DFT results

At the DFT-PBE level, ordered Mg0.375Zn0.625O (Pm, no. 6) (+1% biaxial strain in the (001) plane) shows a longest center-to-vertex distance in the Mg coordination polyhedron of 2.016 Å and a strain along the (001) plane normal of -1.381 %.
According to DFT-r2SCAN, Nb3HfN4 (R-3m, no. 166) (at 8 GPa) has a calculated electronic band gap of 0.00 eV.
According to rev-vdW-DF2, alpha-lead monoxide (P4/nmm, no. 129) has a volume per atom of 20.5 A^3/atom. Measurements on it find a volume of 19.64 Å³/atom (2 K, diffraction).
At the DFT (LDA) level, Cd2Zn3S3Se2 (R3m) (+3% uniaxial strain along [0001]) shows a strain-induced change in total energy of 6.028 meV atom⁻¹ and a σ (uniaxial, tension positive) of 2.926 GPa.
At the PET-MAD-S 1.6 (machine-learned potential) level, Al2Ta5TiC4 (P3m1, no. 156) shows a Hill shear modulus of 110.7 GPa, a Young's modulus (Voigt–Reuss–Hill average) of 271.5 GPa, an elastic stiffness constant C11 of 292.3 GPa, an elastic stiffness constant C12 of 88.11 GPa, an elastic stiffness constant C13 of 120.4 GPa and an elastic stiffness constant C33 of 248.1 GPa.
At the revPBE level, zinc silicon nitride (ZnSiN2) (R3m, no. 160) shows a calculated minimum direct band gap of 0.750 eV.
At the SevenNet-0 (machine-learned potential) level, α-SnO (P4/nmm) (remark: doubtful: it includes the strain energy of another functional's geometry) shows a ΔHf of -1.32 eV atom⁻¹. Measurements on it find a formation enthalpy of -68.4 kcal/mol (single crystal, 298 K).
At the DFT-PBE level, Hf2SSe2Te (P3m1) (at 2 GPa) shows a density of states within about 0.2 eV of the Fermi energy of 0.217 states/eV per atom.
At the rigid-ion Morse (force field) level, SnZrBa2O6 (P4/mmm, no. 123) (remark: without LO-TO splitting) shows a top zone-centre optical mode of 846 cm^-1.
According to MACE-MPA-0 (machine-learned potential), gallium orthoniobate (GaNbO4) (Cmmm, no. 65) has a minimum optical phonon frequency ω_min at the Γ point (imaginary modes negative) of -57.00 cm^-1.
According to DFT-PBE, a nanosheet of antimony(III) selenide (Sb2Se3) has a mean nearest-neighbor separation of 2.856 Å, a distance between the outermost atomic planes of 6.905 Å, an a-axis lattice constant of 4.063 Å and an average distance from the Se site to the atoms in its nearest-neighbour shell of 2.915 Å.
According to DFT-PBE, Sn2AgIrHf2 (R3m, no. 160) (+1.6% uniaxial strain along [1-100]) has a directional harmonic mean hole mass ⟨1/mh*⟩⁻¹ of 0.403 m_0.